DFT (PBE) gives ordered W$_{0.5}$Mo$_{0.5}$O$_3$ [P4mm] (+1.6% uniaxial strain along [100]) an average volume per atom of 14.5 A^3/atom.
r2SCAN meta-GGA gives CaMgGe2Si2 [R3m] an average DOS within approximately ±0.2 eV of the Fermi level of 0.163 states/eV per atom.
DFT (PBEsol) gives Mg1 Mn1 S1 Se1 [R3m] (remark: not the ground state; doubtful: the gap is so narrow that the bands may be crossed or inverted) a theoretical band gap E$_g$ of 0.08 eV.
PBE+D3(BJ) predicts that I2 P2 Sb1 Ta1 [P$\bar{6}$m2] (on the lattice of SbTaAs2I2) has an average DOS within approximately ±0.2 eV of the Fermi level of 0.513 states/eV per atom.
GW (G0W0 from PBE) predicts that O3 Si1 Zn1 [C2/m] (-2.25% uniaxial strain along [010]) has a theoretical band gap E$_g$ of 5.08 eV.
MACE-MPA-0 (machine-learned potential) predicts that ordered Mg$_{0.25}$Cd$_{0.5}$Zn$_{0.25}$O [Pm] (+2.4% biaxial strain in the (001) plane) has an average volume per atom of 14.7 A^3/atom.
PBE+D3 gives ordered Mg$_{0.5}$Zn$_{0.5}$SnO$_3$ [R3] (on the lattice of CdZnSn2O6) an electron effective mass of 0.19 m_e.
DFT (PBE) predicts that Si-III has a density ρ of 2.515 g/cm3, a nearest-neighbor distance averaged over all atoms of 2.337 Å, an a of 6.670 Å and a minimum distance from Si to any other atom of 2.337 Å. When it is measured, the density is 2.559 g/cm³ (Si-III (gamma), cubic, metastable, after pressure release) and a = 6.636 Å (Si-III (BC8), metastable, recovered to ambient pressure).
PET-MAD-S 1.6+D3(BJ) (machine-learned potential) gives Li2ScBiS4 [C2/m] an average volume per atom of 19.2 A^3/atom.
PET-OMat-S (machine-learned potential) predicts that B1 CdTe (remark: without LO-TO splitting) has a highest Γ-point phonon frequency of 66 cm-1. Experimentally, CdTe (F-43m) has a highest zone-centre phonon of 141 cm⁻¹ (Raman scattering).
DFT-LDA gives a two-dimensional (2D) nanosheet of Bi6 S1 Se4 Te4 (remark: doubtful) an ionization potential of 6.06 eV.
DFT (PBE) predicts that BaSrTi2O6 [P4/mmm] (+2% uniaxial strain along [110]) has a theoretical band gap E$_g$ of 1.72 eV. Measurements on Ba0.5Sr0.5TiO3 (alloy, Pm-3m) find an optical gap of 3.96 eV (film).
PET-MAD-S 1.6 (machine-learned potential) gives intermetallic TiNbRu$_2$ [P4/mmm] a bulk modulus B$_0$ of 169 GPa.
DFT-LDA gives Hf$_8$C$_5$ (hafnium carbide) [R$\bar{3}$m] an average DOS within approximately ±0.4 eV of the Fermi level of 0.406 states/eV per atom.
HSE06 hybrid DFT gives alpha-GeTe a theoretical band gap E$_g$ of 0.58 eV. In the lab, GeTe (R3m) shows an optical gap of 0.5 eV.
PET-MAD-S 1.6 (machine-learned potential) gives AuPbO$_2$ (gold lead oxide) [P6$_3$/mmc] (-0.8% uniaxial strain along [0001]) an energy difference ΔE with respect to the unstrained lattice of 0.474 meV/atom and a uniaxial stress σ (positive in tension) of -0.989 GPa.
DFT (PBEsol) gives Ge4 Ni7 Pd1 Si4 [Pm] (+0.8% uniaxial strain along [001]) an average DOS within approximately ±0.4 eV of the Fermi level of 0.300 states/eV per atom, an energy difference ΔE with respect to the unstrained lattice of 0.233 meV/atom and a uniaxial stress σ (positive in tension) of 0.807 GPa.
Stillinger-Weber (force field) gives ordered ZnS$_{0.5}$Te$_{0.5}$ [P3m1] an elastic stiffness c44 of 28.08 GPa, a Poisson's ratio (Voigt–Reuss–Hill average) of 0.330, a longitudinal sound velocity v$_l$ (polycrystalline) of 5.380 km s⁻¹, a shear sound speed (polycrystalline) of 2.710 km s⁻¹ and a θ$_D$ from elastic constants of 312.4 K.
DFT (PBEsol) gives Ge1 Pd4 Ti1 [P$\bar{6}$m2] (at 3 GPa) a theoretical band gap E$_g$ of 0.00 eV.
MACE-MPA-0 (machine-learned potential) predicts that ordered Zn$_{0.5}$Hg$_{0.5}$Se$_{0.5}$Te$_{0.5}$ [P3m1] has a G$_H$ of 16.80 GPa, a Hill-averaged Young's modulus of 44.39 GPa, an elastic stiffness c11 of 63.51 GPa, an elastic stiffness c12 of 32.94 GPa, an elastic stiffness c13 of 24.87 GPa and an elastic stiffness c33 of 79.86 GPa.
DFT (PBE) gives Sr2CuWO6 [I4/m] (-3% uniaxial strain along [100]) a net magnetization of 0.08 μB per atom.
PET-OMat-S (machine-learned potential) predicts that ordered Ge$_{0.5}$Si$_{0.5}$O$_2$ [P$\bar{4}$2$_1$m] (+2.4% biaxial strain in the (100) plane, other dimensions held) has an energy difference ΔE with respect to the unstrained lattice of 18.63 meV/atom and an average in-plane stress (tensile positive) of 13.31 GPa.
DFT (PBE) predicts that WNiSi (tungsten nickel silicide) [Amm2] (+4.5% shear strain between [010] and [100]) has an average DOS within approximately ±0.4 eV of the Fermi level of 0.613 states/eV per atom, an energy difference ΔE with respect to the unstrained lattice of 9.057 meV/atom and a shear stress of 5.066 GPa.
r2SCAN meta-GGA gives GaCl$_2$ (gallium chloride) [Pnna] a theoretical band gap E$_g$ of 4.21 eV.
HSE06@PBE predicts that ordered WSe$_{1.75}$Te$_{0.25}$ [P3m1] (+3% biaxial strain in the (0001) plane, other dimensions held) has a theoretical band gap E$_g$ of 0.94 eV.
HSE06@PBE predicts that Ba$_2$ZrSnO$_6$ (barium zirconium tin oxide) [P4/mmm] (+1.2% biaxial strain in the (110) plane) has a theoretical band gap E$_g$ of 4.99 eV. As measured, unstrained BaZr0.5Sn0.5O3 (alloy, Pm-3m) has a band gap of 4.2 eV (UV-vis diffuse reflectance at room temperature).
HSEsol gives calcite-type ScBO$_3$ (+2.4% shear strain between [0001] and [1-100]) a theoretical band gap E$_g$ of 6.25 eV.
r2SCAN0 predicts that stannite Cu$_2$HgSnSe$_4$ [I$\bar{4}$2m] (+4.5% uniaxial strain along [001]) has a theoretical lowest direct band-gap energy E$_{dir}$ of 1.088 eV. As measured, unstrained Cu2HgSnSe4 (stannite, I-42m) has a band gap of 0.17 eV (300 K, direct).
rev-vdW-DF2 gives PbSnI$_4$ (lead tin iodide) [R$\bar{3}$m] an electron effective mass of 0.33 m_e.
DFT (PBE) gives β-Si$_3$N$_4$ (+2.25% shear strain between [11-20] and [1-100]) a nearest-neighbor distance averaged over all atoms of 1.744 Å, a minimum first-shell distance around Si of 1.739 Å and a maximum distance from Si to its first-shell neighbors of 1.752 Å.
DFT (PBE) predicts that SnSi5Ge6 [P-4m2] (+2.25% shear strain between [110] and [001]) has an energy difference ΔE with respect to the unstrained lattice of 2.157 meV/atom and a shear stress of 1.324 GPa.
DFT (PBE) gives Co$_2$NiSi$_6$ (cobalt nickel silicide) [I4/mmm] (-1% uniaxial strain along [110]) an a of 3.787 Å, a cell parameter along the c axis of 16.20 Å, a density ρ of 4.934 g/cm3, a nearest-neighbor distance averaged over all atoms of 2.312 Å, a minimum first-shell distance around Si of 2.299 Å and a maximum distance from Si to its first-shell neighbors of 2.344 Å.